Within GGA-PBEsol, AlGa3P4 (P-43m) is found to have a shear modulus (VRH average) of 50.99 GPa, a polycrystalline Young's modulus (Hill) of 127.6 GPa, a highest Γ-point phonon frequency of the simulation cell of 430.1 cm⁻¹, an energy relative to the composition-weighted average of GaP and AlP in their F-43m forms of 3.178 meV atom⁻¹, a Voigt-Reuss-Hill Poisson ratio ν_VRH of 0.251 and a Vickers hardness (empirical model) of 7.699 GPa.
Zr2VN3 (P-3m1) was studied in MACE-MPA-0 (machine-learned potential), where its shear modulus (VRH average) equals 115.2 GPa, its polycrystalline Young's modulus (Hill) equals 299.0 GPa, its elastic stiffness constant C11 equals 386.5 GPa, its elastic stiffness constant C12 equals 164.7 GPa, its elastic stiffness constant C13 equals 180.5 GPa and its elastic stiffness constant C33 equals 389.8 GPa.
Within MACE-MPA-0 (machine-learned potential), FeCrB8 (P2/m) is found to have a shear modulus (VRH average) of 201.3 GPa, a polycrystalline Young's modulus (Hill) of 485.4 GPa, a Voigt-Reuss-Hill Poisson ratio ν_VRH of 0.206, a longitudinal wave speed c_L in a polycrystal of 11.08 km/s, an aggregate shear-wave velocity V_S of 6.744 km/s and a Debye temperature from elastic constants of 1144 K.
Al4Co3 (Cm) was studied in PET-OMat-S (machine-learned potential), where its shear modulus (VRH average) equals 65.82 GPa, its polycrystalline Young's modulus (Hill) equals 166.4 GPa, its Voigt-Reuss-Hill Poisson ratio ν_VRH equals 0.264, its longitudinal wave speed c_L in a polycrystal equals 6.295 km/s, its aggregate shear-wave velocity V_S equals 3.566 km/s and its Debye temperature from elastic constants equals 501.4 K.
In4N3Br3 (Cm) was studied in MACE-MPA-0 (machine-learned potential), where its shear modulus (VRH average) equals 10.84 GPa, its polycrystalline Young's modulus (Hill) equals 29.26 GPa, its highest Γ-point phonon frequency of the simulation cell equals 666.8 cm⁻¹, its Voigt-Reuss-Hill Poisson ratio ν_VRH equals 0.350, its longitudinal wave speed c_L in a polycrystal equals 3.092 km/s and its aggregate shear-wave velocity V_S equals 1.485 km/s.
zinc-blende GaSb was studied in GGA-PBEsol (remark: doubtful: the k-mesh, or the interpolation on it, may be too coarse), where its shear modulus (VRH average) equals 20.93 GPa, its polycrystalline Young's modulus (Hill) equals 54.22 GPa, its elastic stiffness constant C44 equals 21.93 GPa, its aggregate shear-wave velocity V_S equals 1.939 km/s and its Debye temperature from elastic constants equals 210.8 K. As measured, GaSb (F-43m) has a shear modulus of 34.2 GPa (isotropic average of measured elastic constants), a Young's modulus of 85 GPa (polycrystal, 298 K), a C44 of 43.22 GPa (single crystal, 300 K), a transverse speed of sound of 2.52 km/s and a Debye temperature of 266 K (zincblende, 300 K).
Within GGA-PBEsol, ordered Al0.25In0.75Sb0.75As0.25 (R3m) is found to have a shear modulus (VRH average) of 22.22 GPa, a polycrystalline Young's modulus (Hill) of 57.53 GPa, a highest Γ-point phonon frequency of the simulation cell of 303.5 cm⁻¹, an energy relative to the composition-weighted average of In4Sb3As and Al4Sb3As in their P-43m forms of 5.790 meV atom⁻¹, a Voigt-Reuss-Hill Poisson ratio ν_VRH of 0.295 and a Vickers hardness (empirical model) of 3.355 GPa.
Within GGA-PBE, defect chalcopyrite Ga2CdSe4 is found to have a shear modulus (VRH average) of 18.62 GPa, a polycrystalline Young's modulus (Hill) of 46.71 GPa, an elastic stiffness constant C11 of 47.33 GPa, an elastic stiffness constant C12 of 20.21 GPa, an elastic stiffness constant C13 of 25.81 GPa and an elastic stiffness constant C33 of 47.75 GPa.
BeK4PAs (R3m) was studied in GGA-PBE, where its shear modulus (VRH average) equals 7.93 GPa, its polycrystalline Young's modulus (Hill) equals 20.62 GPa, its elastic stiffness constant C11 equals 31.18 GPa, its elastic stiffness constant C12 equals 10.67 GPa and its elastic stiffness constant C13 equals 6.85 GPa.
Within SevenNet-0+D3(BJ) (machine-learned potential), Li3PSe3S (Cm) is found to have a shear modulus (VRH average) of 5.07 GPa, a polycrystalline Young's modulus (Hill) of 14.25 GPa, a highest Γ-point phonon frequency of the simulation cell of 440.7 cm⁻¹, an energy relative to the composition-weighted average of Li3PS4 and Li3PSe4 in their I-42m forms of 1.835 meV atom⁻¹, a Voigt-Reuss-Hill Poisson ratio ν_VRH of 0.404 and a longitudinal wave speed c_L in a polycrystal of 3.143 km/s.
Within MACE-MPA-0 (machine-learned potential), SnCdO3 (R32) is found to have a shear modulus (VRH average) of 47.29 GPa, a polycrystalline Young's modulus (Hill) of 127.3 GPa, an elastic stiffness constant C11 of 225.1 GPa, an elastic stiffness constant C12 of 132.7 GPa, an elastic stiffness constant C13 of 90.08 GPa and an elastic stiffness constant C33 of 186.4 GPa.
Within MACE-MPA-0 (machine-learned potential), Mo3TiC3N (P3m1) is found to have a shear modulus (VRH average) of 115.5 GPa, a polycrystalline Young's modulus (Hill) of 310.4 GPa, a highest Γ-point phonon frequency of the simulation cell of 586.1 cm⁻¹ and an energy relative to the composition-weighted average of TiMo3N4 and TiMo3C4 in their P-6m2 forms of 80.13 meV atom⁻¹.
NbTa2C3 (Immm) was studied in PET-OMat-S (machine-learned potential), where its shear modulus (VRH average) equals 173.8 GPa, its polycrystalline Young's modulus (Hill) equals 438.6 GPa and its Voigt-Reuss-Hill Poisson ratio ν_VRH equals 0.262.
Within GGA-PBEsol, Cd4SeS3 (P-43m) is found to have a shear modulus (VRH average) of 17.14 GPa, a polycrystalline Young's modulus (Hill) of 46.90 GPa, an energy relative to the composition-weighted average of CdSe and CdS in their F-43m forms of 4.499 meV atom⁻¹, a Voigt-Reuss-Hill Poisson ratio ν_VRH of 0.368, a longitudinal wave speed c_L in a polycrystal of 4.031 km/s and an aggregate shear-wave velocity V_S of 1.840 km/s.
Within GGA-PBEsol, Ba2K5Sb3 (I4/mmm) is found to have a shear modulus (VRH average) of 8.37 GPa, a polycrystalline Young's modulus (Hill) of 21.29 GPa, an elastic stiffness constant C11 of 27.93 GPa, an elastic stiffness constant C12 of 11.00 GPa, an elastic stiffness constant C13 of 10.08 GPa and an elastic stiffness constant C33 of 22.89 GPa.
Within PET-OMat-S (machine-learned potential), WHfO5 (Pmc2_1) is found to have a shear modulus (VRH average) of 32.71 GPa, a polycrystalline Young's modulus (Hill) of 78.57 GPa and a Voigt-Reuss-Hill Poisson ratio ν_VRH of 0.201.